Sr2CuMnO3S (P4/nmm): theory against experiment

### Volume
| source | value | notes |
|---|---|---|
| r2SCAN | 14.67 Å³/atom | calculated |
| measured | 14.63 Å³/atom | diffraction |